DFT results

Compound & Symmetry & System & Theory & Remark & Result & experiment \\
\hline
TaNbCN & Pmm2 & - & HSE & - & calculated E$_{gap}$ 0.00 eV & - \\
CsCl-type HfIr & - & - & r²SCAN & - & volumetric mass density 17.70 g cm⁻³; avg. NN distance r$_{NN}$ 2.827 Å; lattice parameter a 3.264 Å; average Hf-site bond length (8 nearest neighbors) 2.827 Å & a = 3.21 Å (CsCl type) \\
ordered Hg$_{0.2}$Zn$_{0.8}$S & R3m & +2.4% shear strain between [0001] and [11-20] & GGA-PBEsol & - & calculated E$_{gap}$ 0.85 eV & - \\
TiTaNb$_5$Ru$_7$ & Amm2 & -2% uniaxial strain along [100] & GGA-PBE & - & lattice parameter a 3.018 Å; unit-cell parameter b 4.489 Å; c 32.50 Å; volumetric mass density 10.57 g cm⁻³; avg. NN distance r$_{NN}$ 2.655 Å; minimum distance from Ru to its nearest neighbors 2.556 Å & - \\
ZnSiN2 & P3m1 & +1.5% biaxial strain in the (0001) plane & GGA-PBEsol & without LO-TO splitting & ω$_{max}$(Γ) 982 cm^-1 & - \\
InScO3 & Pm-3m & - & r²SCAN & doubtful & E$_{form}$ -1.99 eV/atom & - \\
Nb$_4$TiN$_5$ & I4/mmm & - & GGA-PBE & - & volume per atom 10.6 Å3/atom & - \\
TiVO4 & P-421m & - & SevenNet-l3i5 (machine-learned potential) & - & volume per atom 10.5 Å3/atom & - \\
rhombohedral LaAlO$_3$ & R-3c & +2.4% uniaxial strain along [1-100], other dimensions held & HSE06@PBE & - & calculated E$_{gap}$ 5.58 eV & unstrained LaAlO3 (R-3c): band gap 5.6 eV (single crystal, optical measurement) \\
ordered In$_{0.5}$Ga$_{0.5}$S & P-6m2 & - & PBE+D3(BJ) & without LO-TO splitting & ω$_{max}$(Γ) 333 cm^-1 & - \\
CaCO3 & Pnma & -0.8% biaxial strain in the (001) plane & LDA & - & calculated minimum direct band gap 4.635 eV & - \\
TiSnS2Se2 & C2/m & +3% uniaxial strain along [010] & GGA-PBEsol & - & N(E) within ~0.2 eV of E$_F$ 0.277 states/eV per atom & - \\
ordered HfS$_{1.5}$Se$_{0.5}$ & - & 2D sheet & GGA-PBEsol & - & electron effective mass 0.36 m_0 & - \\
BaSrTi2O6 & P4/mmm & at 1.5 GPa & revPBE & - & calculated minimum direct band gap 1.897 eV & BaSrTi2O6 (alloy, Pm-3m): smallest direct gap 3.96 eV (film, optical transmittance) \\
GeSSe & - & 2D sheet & GGA-PBE & doubtful & ionization potential (IP) 6.05 eV & - \\
ordered Cd$_{0.5}$Zn$_{0.5}$Cl$_2$ & - & 2D sheet, +2.4% biaxial strain in its plane & MACE-MPA-0 (machine-learned potential) & - & strain-induced change in total energy 6.151 meV/atom; average in-plane stress σ$_{2D}$ (+ tensile, − compressive) 0.935 N/m & - \\
rutile TiO$_2$ & P4$_2$/mnm & -1% biaxial strain in the (001) plane & PET-MAD-S 1.6 (machine-learned potential) & - & volume per atom 10.3 Å3/atom & unstrained TiO2 (P42/mnm): volume 10.41 Å³/atom (diffraction) \\
γ-Si$_3$N$_4$ & - & +1.2% biaxial strain in the (001) plane & GGA-PBEsol & - & strain-induced change in total energy 4.132 meV/atom; average of the two in-plane principal stresses (tension taken as positive) 6.720 GPa & - \\
ordered Hf$_{0.5}$Zr$_{0.5}$O$_2$ & Pc & +2% uniaxial strain along [010], other dimensions held & AM05 & - & strain-induced change in total energy 5.278 meV/atom; stress along the uniaxial loading direction (positive for tension) 7.960 GPa & - \\
SrAl$_2$ZrO$_6$ & P-3m1 & - & GGA-PBE & - & m$_h$* (harmonic average over directions) 1.473 m_0 & - \\
Zr$_2$FeCu$_3$ & R-3m & - & EAM (force field) & - & wavenumber of the lowest-lying optical phonon at the Brillouin zone centre (negative if imaginary) 101.1 cm^-1 & - \\
LaTiO$_2$Se & P4/mmm & - & vdW-DF-C09 & - & N(E) within ~0.2 eV of E$_F$ 0.387 states/eV per atom & - \\
WP & P63mc & - & PET-MAD-S 1.6 (machine-learned potential) & - & volume per atom 16.2 Å3/atom & WP (Pnma): volume 14.39 Å³/atom (diffraction) \\
SnO$_2$ & - & 2D sheet, +2% uniaxial strain in its plane, at right angles to a shortest lattice vector & GGA-PBE & - & conduction band minimum below the vacuum level 5.81 eV & - \\